Benchmark for Ru4H3BC12O12 (Cm)

Volume: lab: 15.27 Å³/atom (diffraction) | calculated: r2SCAN+rVV10 14.39 Å³/atom